First-principles data

## Ge3TiO8 (Immm), on the lattice of Ge3SiO8
PBEsol results
mean nearest-neighbour (NN) spacing: 1.856 angstrom
average distance from the Ti site to its 6 nearest neighbors: 1.899 angstrom

## ordered Sc₀.₆Al₀.₄N (R3̄m)
PBE results
volume: 10 Å³/atom

## In₂O₃ (Pbcn), (001)-plane biaxial strain: +1.5%
SCAN results
theoretical minimum vertical band gap: 1.366 eV
observed: unstrained In2O3 (cubic bixbyite, Ia-3): band gap = 2.9 eV

## NiPt₃GeSi₃ (Pm), at a pressure of 12 GPa
PET-OMat-S (machine-learned potential) results
volume: 14 Å³/atom